Calculated properties

Compound & Space group & Functional & Cell volume per atom [Å3/atom] & lab value \\
\hline
rhombohedral potassium sodium gold phosphide KNa$_2$Au$_3$P$_2$ & No. 166 & optB86b-vdW & 23.2 & - \\
cubic tantalum carbide Ta$_4$C$_3$ & No. 221 & r2SCAN & 12.4 & - \\
cubic cesium hexafluorogermanate & No. 225 & HSE06 & 21.1 & volume = 20.18 Å³/atom (diffraction) \\
tetragonal cadmium tin antimonide CdSnSb$_2$ & No. 115 & r2SCAN+rVV10 & 34.4 & - \\
CsZnAs & P63/mmc & r2SCAN+rVV10 & 30.1 & - \\
orthorhombic SiNBr & No. 29 & r2SCAN+rVV10 & 18.8 & - \\
tetragonal lithium ruthenium rhodium silicide Li$_5$RuRhSi$_3$ & No. 119 & PBE & 16.0 & - \\
cubic Na-Pt-Ag compound NaPtAg & No. 216 & r2SCAN & 21.6 & - \\
hexagonal Th-Pd-Pb compound ThPdPb & No. 189 & r2SCAN+rVV10 & 24.2 & - \\
orthorhombic lutetium gallium germanide LuGaGe & No. 63 & r2SCAN & 19.4 & - \\
Ba2Cd & I4/mmm & r2SCAN & 47.4 & volume = 46.23 Å³/atom (diffraction) \\
SrGa2HBr5 & P212121 & r2SCAN & 31.3 & - \\
trigonal titanium tantalum selenide TiTa$_2$Se$_6$ & No. 162 & optB86b-vdW & 21.8 & - \\
orthorhombic sodium gallium fluoride NaGaF$_4$ & No. 36 & r2SCAN & 12.7 & - \\
SrPtRh2O6 & Cmcm & r2SCAN & 14.0 & - \\
Tb2Pd4AsP3 & P4mm & r2SCAN & 17.0 & - \\
defect chalcopyrite cadmium indium telluride & No. 82 & r2SCAN & 36.4 & volume = 34.10 Å³/atom (diffraction) \\
orthorhombic lithium lead silicide Li$_7$PbSi$_2$ & No. 65 & PBEsol & 15.5 & - \\
orthorhombic rubidium sodium magnesium fluoride RbNaMg$_2$F$_6$ & No. 36 & r2SCAN & 12.6 & - \\
rhombohedral strontium magnesium tin oxide SrMgSn$_2$O$_6$ & No. 146 & r2SCAN & 12.7 & - \\
CaLaRu4B4 & P4/mmm & r2SCAN+rVV10 & 15.6 & - \\
tetragonal sodium tungsten oxide NaW$_2$O$_6$ & No. 139 & r2SCAN & 12.4 & - \\
orthorhombic strontium silver silicide Sr$_2$AgSi$_3$ & No. 69 & r2SCAN & 23.9 & - \\
Sr5Sb2O2 & Pbam & r2SCAN+rVV10 & 27.6 & - \\